First-principles data

According to the study of doping limits (r2SCAN+rVV10, against HSE06's band edges), InAl4Sb5 (space group Imm2) has an n-type Fermi-level limit below E_C of 0.09 eV and a lowest Fermi level attainable by p-type doping, referenced to the VBM of -0.56 eV.

According to DFT-HSE06, Al1 Pt1 Ta1 (space group F-43m) has a calculated band gap of 1.21 eV.

At the DFT-r2SCAN level, Pt15 S16 Tc1 (space group I-4) shows a formation energy from the elements of -0.47 eV atom⁻¹.

At the r2SCAN+rVV10 level, the (112) facet of Ag1 Rb1 S2 Se1 Zr1 (space group Cmcm) shows a surface formation energy of 0.57 J m-2.

At the DFT-r2SCAN level, Co8 Cr1 Mn7 S16 (space group P-4) shows a net magnetic moment μ of 0.47 μB per atom.

According to DFT-HSE06, Ba1 Hf1 Se3 (space group Pnma) has a calculated band gap of 1.60 eV.

According to DFT-r2SCAN, B1 Hf2 O1 (space group R-3m) has a net magnetic moment μ of 0.00 μB per atom.

At the DFT-r2SCAN level, Cs1 Fe2 Os2 Sc6 Te2 (space group P4/mmm) shows a theoretical density of 6.10 g/cm3, an energy relative to competing phases of 56 meV/atom, an E_coh per atom of 4.86 eV atom⁻¹ and a density of states at the Fermi level of 0.37 per eV per atom.

At the DFT-PBEsol level, the (10-12) surface of U2Co3Be (space group P63/mmc) (no spin) shows a surface formation energy of 2.71 J m-2.

According to DFT-HSE06, LiInO2 (space group R-3m) has a calculated band gap of 4.04 eV. Experiment gives LiInO2 (tetragonal, I41/amd) a band gap of 4.0 eV (powder, UV-vis diffuse reflectance).

According to r2SCAN+rVV10, SiB6CP6 (space group R3m) has a theoretical density of 3.01 g/cm3, an energy relative to competing phases of 49 meV/atom and an E_coh per atom of 5.54 eV atom⁻¹.

At the DFT-r2SCAN level, Ba3 S5 Sn1 (space group I4/mcm) shows a formation energy from the elements of -1.82 eV atom⁻¹.

At the r2SCAN+U level, O6 Sc2 V3 (space group Pnma) shows a mean atomic volume of 11.1 Å³/atom.

According to r2SCAN+U, lithium nickel vanadate (space group Imma) has a mean atomic volume of 9.8 Å³/atom.

At the DD-RSH-CAM with r2SCAN's spin-orbit coupling level, K8Zn4Ge4O15(O2) (space group P21) shows a calculated band gap of 7.06 eV.

At the DFT-r2SCAN level, the (110) surface of Na2GaAlSe4 (space group I-42m) shows a valence band maximum below the vacuum level of 4.36 eV.